At the MEAM (force field) level, CoCu (P63/mmc, No. 194) (-0.8% uniaxial strain along [1-100]) shows a volume of 11.6 Å³ per atom.
When LuIn3 (Pm-3m) is measured, the volume is 23.59 Å³/atom (diffraction). At the GGA-PBEsol level, LuIn3 (Pm-3m, No. 221) shows a volume of 22.9 Å³ per atom.
At the PET-OMat-S (machine-learned potential) level, ordered Cd0.5Zn0.5Te (P-4m2, No. 115) (-2.4% biaxial strain in the (110) plane) shows a volume of 32.1 Å³ per atom.
At the GGA-PBEsol level, ordered PbSe0.5Te0.5 (P-4m2, No. 115) shows a volume of 42.6 Å³ per atom.
According to GGA-PBEsol, ordered GeS0.5Se0.5 (R-3m, No. 166) has a volume of 20.2 Å³ per atom.
According to GGA-PBE, GeSi2O6 (C222) (+2% uniaxial strain along [010]) has a volume of 15.0 Å³ per atom.
As measured, TlGaSe2 (I4/mcm) has a volume of 26.01 Å³/atom (diffraction). At the GGA-PBE level, TlGaSe2 (I222, No. 23) shows a volume of 27.4 Å³ per atom.
At the r²SCAN level, KScPb2O6 (Amm2, No. 38) (at 4 GPa) shows a volume of 14.7 Å³ per atom.
According to rev-vdW-DF2, K4P3Br3 (Cm, No. 8) has a volume of 38.4 Å³ per atom.
As measured, CsAgO (I4/mmm) at ambient pressure has a volume of 26.96 Å³/atom (diffraction). At the GGA-PBEsol level, CsAgO (I4/mmm, No. 139) (at 4 GPa) shows a volume of 22.9 Å³ per atom.
At the GGA-PBE level, DyMn2C2 (Fddd, No. 70) shows a volume of 11.5 Å³ per atom.
Experimentally, Sn (Fd-3m) has a volume of 34.19 Å³/atom (diffraction). At the GGA-PBE level, α-Sn (Fd-3m) shows a volume of 36.8 Å³ per atom.